Calculated properties

Within DFT (LDA), N_i^{0} in manganese selenide (MnSe) (#12) (36-atom supercell at +2% (11-20) epitaxial strain) (remark: doubtful) is found to have a net spin moment of the cell of 0.333 μB and a largest spin moment on one atom of 4.440 μB.

ordered PtGe0.5Si0.5(0 1 0) (#26) (6.1-Å-thick slab) was studied in DFT-PBE, where its surface energy equals 1.6 J/m2.

Within RPBE, the (11-20) surface of InAlPSb (R3m) (4.2 Å film) is found to have an electron affinity of 3.3 eV.

Within DFT-PBE, zinc-blende cadmium telluride(1 1 0) (7.0-Å-thick slab) is found to have an ionization energy of 5.3 eV. Measurements on the (110) surface of CdTe (F-43m) find an ionisation energy of 5.78 eV ((110) face).

marcasite iron ditelluride (#58) was studied in BLYP, where its density of states within about 0.4 eV of the Fermi level equals 0.256 states/eV per atom.

A sheet of PdTiMoSe6 (Cm) (2 layers) was studied in PBE+D3(BJ) (remark: doubtful), where its work function equals 5.2 eV.

Within PET-OMat-S (machine-learned potential), ordered Ga0.8Al0.2As(1 0 0) (#44) (8.1-Å-thick slab) is found to have a surface energy of 0.6 J/m2.

HfSnZr2S8 (P2/m) was studied in PET-MAD-S 1.6+D3(BJ) (machine-learned potential), where its energy of mixing from HfZrS4 and SnZrS4 in the P2/m structure equals 6.381 meV/atom.